Compound & Space group & Case & experiment & Theory & Remark & Result \\
\hline
RbLi2BiCl6 & R-3 & - & - & HSE06 & - & average electron effective mass 0.97 m_0 \\
cubic Pd3In & Pm-3m & biaxially strained by +3.6% in the (110) plane & - & WC & - & electronic density of states near the Fermi level (within about 0.2 eV) 0.840 states/eV per atom; mean carrier speed at the Fermi energy 3.432 10⁵ m/s \\
monoclinic FePTe & P21/c & - & - & AM05 & doubtful: it includes the strain energy of another functional's geometry & ΔEf -0.47 eV/atom \\
LaCu2Ga2 & P4/nmm & - & - & r2SCAN & without LO-TO splitting & highest optical phonon frequency at Γ 203 1/cm \\
tetragonal calcium thioaluminate (CaAl2S4) & I422 & uniaxially strained by -1.6% along [100] & - & HSEsol & doubtful & directional harmonic mean hole mass ⟨1/mh*⟩⁻¹ 1.003 m_0 \\
monoclinic Rh2Pt4In7Sn & Pm & uniaxially strained by +0.8% along [100] & - & PBEsol & - & average volume per atom 20.5 Å³/atom \\
TlInBiH & P3m1 & - & - & LDA & - & elastic stiffness constant C44 25.63 GPa; VRH Poisson's ratio 0.276 \\
cubic selenium hexafluoride (SeF6) & Im-3m & under 6 GPa & - & evGW0@r2SCAN & - & calculated lowest direct band-gap energy E_dir 10.64 eV \\
MgZn2F6 & P-31m & - & - & PBEsol & - & lowest Γ-point phonon frequency excluding acoustic modes (imaginary reported as negative) 79.36 1/cm; orientationally averaged electronic relative permittivity εr,∞ 2.390; polarization-averaged long-wavelength refractive index 1.546; birefringence (ne − no) -0.048 \\
Hf4NbMoSe6Te6 & P1 & - & - & HSE06 & doubtful: it includes the strain energy of another functional's geometry & ΔEf -0.97 eV/atom \\
MnBiO3 & Pm-3m & - & MnBiO3 (monoclinic perovskite, C2): ordered moment = 3.2 μB (for Mn, 20 K, neutron powder diffraction) & r2SCAN+SOC & - & electronic density of states near the Fermi level (within about 0.2 eV) 0.255 states/eV per atom; largest atomic spin magnetic moment 3.574 Bohr magnetons; largest single-atom μ_orb (magnitude) 0.017 Bohr magnetons \\
monoclinic Zr4PbSiN2 & P2/m & - & - & HSE06 & without LO-TO splitting & highest optical phonon frequency at Γ 560 1/cm \\
tetragonal LaSrO2Br & I4mm & - & - & PBEsol & - & average volume per atom 22.0 Å³/atom \\
monoclinic germanium tetrafluoride (GeF4) & C2/c & - & - & rev-vdW-DF2 & - & calculated lowest direct band-gap energy E_dir 5.476 eV \\
Sr2TeSe & P4/mmm & - & - & PBEsol & doubtful & average electron effective mass 0.36 m_0 \\
rhombohedral BiInTe3 & R3m & - & - & r2SCAN & - & average volume per atom 32.0 Å³/atom \\
trigonal TlCaSbCl6 & P312 & - & - & HSE06+BSE & - & lowest direct exciton binding energy 0.805 eV; E_opt (first bright exciton) 3.323 eV; refractive index at 589 nm including excitonic effects 2.217 \\
tetragonal CdAl2Te4 & P-42m & keeping the ZnAl2Te4 lattice & - & HSE06 & - & calculated lowest direct band-gap energy E_dir 2.274 eV; Hill-averaged shear modulus GH 18.89 GPa; E_Hill 49.35 GPa; elastic stiffness constant C11 62.34 GPa; elastic stiffness constant C12 42.25 GPa; elastic stiffness constant C13 31.25 GPa \\
monoclinic NiPtGe2 & P21/m & keeping the CoNiGe2 lattice & - & HSE06 & - & calculated band gap Eg 0.00 eV \\
SeO2 & Pmc21 & +2% biaxial strain in the (010) plane, other dimensions held & unstrained SeO2 (P42/mbc): refractive index = 1.76 (at 589 nm) & r2SCAN+D3(BJ) & - & strong optical absorption onset E_onset at 10 μm⁻¹ 4.382 eV; reflectance at 589 nm 13.29 %; refractive index at 589 nm 2.147; imaginary refractive index (589 nm) 0.000; refractive index at 193 nm 1.998; imaginary refractive index (193 nm) 1.424 \\
Co2AgCu & Pmma & - & - & HSEsol & doubtful: it includes the strain energy of another functional's geometry & ΔE relative to the P4mm configuration -6.230 meV/atom \\
half-Heusler ErNiSb & F-43m & - & - & PBEsol & - & K0 93 GPa \\
orthorhombic Ba2CdSb2 & Cmc21 & - & - & LDA & - & average electron effective mass 0.12 m_0 \\
rhombohedral NpNi2 & R-3m & uniaxially strained by +0.5% along [0001] & unstrained NpNi2 (Fd-3m): volume = 14.90 Å³/atom (diffraction) & r2SCAN & - & average volume per atom 14.6 Å³/atom \\
Cs2Na2Mg4Sb3As & I4mm & - & - & PBEsol & - & K0 19 GPa \\
monoclinic TiPt2S2Se4 & Cm & - & - & r2SCAN+D3(BJ) & - & average volume per atom 20.8 Å³/atom \\
monoclinic Ti3Te4 & C2/m & - & - & LDA & - & electronic density of states near the Fermi level (within about 0.2 eV) 0.964 states/eV per atom \\
monoclinic C6H8O5 & P2/c & - & volume = 8.54 Å³/atom (203 K, diffraction) & HSE06+D3 & - & average volume per atom 8.2 Å³/atom \\
rhombohedral Al6SbAs5 & R3 & - & - & LC-ωPBE & - & calculated lowest direct band-gap energy E_dir 6.679 eV \\
rhombohedral Ga3Al4P6As & R3m & biaxially strained by +2.4% in the (0001) plane & - & GW (G0W0@r2SCAN) & - & calculated lowest direct band-gap energy E_dir 2.329 eV \\
double perovskite LiLa2NbO6 & - & - & - & PBEsol & - & average volume per atom 12.7 Å³/atom \\
tetragonal LaTa2Fe3 & P4/mmm & AFM stacking of FM (110) layers & - & PBEsol & - & average volume per atom 15.6 Å³/atom \\